DFT results

Compound  Symmetry  Case  Method  Remark  Highest optical phonon frequency at Γ [cm^-1]  experiment
Ca2FeCo3Si2P2  C2, No. 5  -  DFT (PBEsol)  without LO-TO splitting  413  -
Ag2PbSTe2  Cmc21, No. 36  -  PET-OMat-S (machine-learned potential)  without LO-TO splitting  214  -
Ti4N2PAs  P-6m2  -  DFT (PBEsol)  without LO-TO splitting  562  -
Li2Al2Se3Te  C2, No. 5  -  DFT (r2SCAN)  without LO-TO splitting  376  -
CoAsO4  C2/m, No. 12  at 6 GPa  r2SCAN+D3(BJ)  without LO-TO splitting  708  -
Zn8S3SeTe4  P3m1, No. 156  -  DFT (r2SCAN)  without LO-TO splitting  326  -
BeZn4S4Se  Imm2  -  DFT (PBEsol)  without LO-TO splitting  548  -
C2HgN2S2  C2/m, No. 12  at 1 GPa  r2SCAN+D3(BJ)  without LO-TO splitting  2144  C2HgN2S2 (C2/m) at ambient pressure: highest zone-centre phonon = 2112 cm⁻¹ (Raman spectroscopy)
HfPtCuZn  F-43m  on the lattice of TaPtCuZn  GAM  without LO-TO splitting  201  -
MgO (magnesia)  P3m1, No. 156  +3.6% [1-100]/[11-20] shear strain  DFT (r2SCAN)  without LO-TO splitting  684  unstrained MgO (rocksalt, Fm-3m): highest zone-centre phonon = 401 cm⁻¹ (powder, IR absorption)
Zn5S2Se2Te  R3m  +1.5% biaxial strain in the (10-10) plane  MACE-MPA-0 (machine-learned potential)  without LO-TO splitting  295  -
Ba3Ca3Bi2SbH3  R32  at 2 GPa  hybrid DFT (HSE06)  without LO-TO splitting  898  -
AuInPd2  P4/mmm, No. 123  -  DFT (PBEsol)  without LO-TO splitting  172  -
In6As5N  P31m  +1% biaxial strain in the (10-10) plane, other dimensions held  CHGNet 0.3.0+D3(BJ) (machine-learned potential)  without LO-TO splitting  331  -
Ga2Al2As3Sb  Cmm2, No. 35  [010] axis strained by +3%, remaining dimensions unchanged  hybrid DFT (HSE06)  without LO-TO splitting  354  -
LaCoO3 (lanthanum cobalt oxide)  Imma, No. 74  fixed LaAlO3 cell  DFT (PBEsol)  without LO-TO splitting  594  unstrained LaCoO3 (R-3c): highest zone-centre phonon = 677 cm⁻¹ (Raman)
stannite-type Cu2HgGeTe4  -  -  PET-OMat-S+D3(BJ) (machine-learned potential)  without LO-TO splitting  227  -
Ba2AuO2I  R-3m, No. 166  -  PET-OMAD-S (machine-learned potential)  without LO-TO splitting  565  -
ScInS3  P21/m, No. 11  [010] axis strained by +1.5%, remaining dimensions unchanged  r2SCAN+D3(BJ)  without LO-TO splitting  382  -
CsKZrF6  P312, No. 149  -  DFT (PBEsol)  without LO-TO splitting  559  -
SrPbP  P4/nmm, No. 129  at 4.5 GPa  DFT (r2SCAN)  without LO-TO splitting  349  -
Fe8In  I4/mmm  -  DFT (PBEsol)  without LO-TO splitting  319  -
YCu2Sn  Fm-3m, No. 225  -  PET-MAD-S 1.6 (machine-learned potential)  without LO-TO splitting  183  -
Li2ScTlS2Se2  P1, No. 1  under uniaxial strain of -0.75% in the [010] direction  hybrid DFT (HSE06)  without LO-TO splitting  351  -